DFT results

Crystal	Symmetry	Case	Method	Remark	Intrinsic resistivity at 300 K [μΩ-cm]	experiment
ordered TaGe0.5Si1.5	P4mm	on the lattice of W2GeSi3	DFT-PBEsol	-	8.6	unstrained TaGe0.5Si1.5 (alloy, P6222): resistivity = 73 μΩ cm (298 K)
WP	P63/mmc	-	DFT (r2SCAN)	-	20.4	WP (orthorhombic MnP-type (B31), Pnma): resistivity = 40 μΩ cm (single crystal, 295 K, four-probe resistivity)
WMoB	P3m1	on the lattice of WMoC	DFT-PBEsol	-	10.7	-
W2VN3	P-6m2	on the lattice of Nb2VN3	DFT (r2SCAN)	doubtful	27.9	-
palladium	-	+2.25% biaxial strain in the (001) plane, other dimensions held	DFT (r2SCAN)	-	11.9	unstrained Pd (Fm-3m): resistivity = 11 μΩ cm (bulk value)
AlB2-type niobium diboride	P6/mmm	-	DFT-PBEsol	doubtful	8.6	resistivity = 12 μΩ cm (298 K, probably sintered sample)
B2 ZnY	-	-1.5% uniaxial strain along [001]	DFT (r2SCAN)	-	41.4	unstrained ZnY (β' (ordered beta-brass type), Pm-3m): resistivity = 30 μΩ cm (single crystal, 298 K, approximate value)
Al2RhIr	P3m1	-	DFT-PBEsol	-	15.2	-
ZrHfBSi	P4/mmm	-	DFT-PBEsol	-	11.5	-
hexagonal close-packed lithium	-	+1.5% uniaxial strain along [0001]	DFT-PBEsol	-	9.8	unstrained Li (Im-3m): resistivity = 8.55 μΩ cm (273 K, conductivity)
CrB-type niobium monoboride	Cmcm	+2.25% shear strain between [010] and [001]	DFT-PBEsol	-	9.0	unstrained NbB (CrB type, Cmcm): resistivity = 64.5 μΩ cm (298 K)
fcc Ca	Fm-3m	-	DFT-PBEsol	-	9.7	resistivity = 3.4 μΩ cm